{"formula": "CsV2P2", "sg": "I4/mmm", "xc": "PET-OMat-S (machine-learned potential)", "arithmetic mean of the Voigt and Reuss shear moduli [GPa]": 21.13, "VRH Young's modulus [GPa]": 53.16, "single-crystal elastic constant C11 [GPa]": 63.56, "single-crystal elastic constant C12 [GPa]": 46.67, "single-crystal elastic constant C13 [GPa]": 12.44, "single-crystal elastic constant C33 [GPa]": 64.63}
{"formula": "Ru2FeSn", "sg": "Fm-3m", "xc": "AM05", "single-crystal elastic constant C12 [GPa]": 173.4, "single-crystal elastic constant C44 [GPa]": 116.5, "largest local spin magnetic moment μ_spin [Bohr magnetons]": 3.135, "ν_VRH": 0.310, "longitudinal wave speed c_L in a polycrystal [km/s]": 5.720, "polycrystalline shear wave velocity [km/s]": 3.000, "expt.": "ordered moment = 3.16 μB (for Fe, at 15 K, by neutron diffraction, on a powder)"}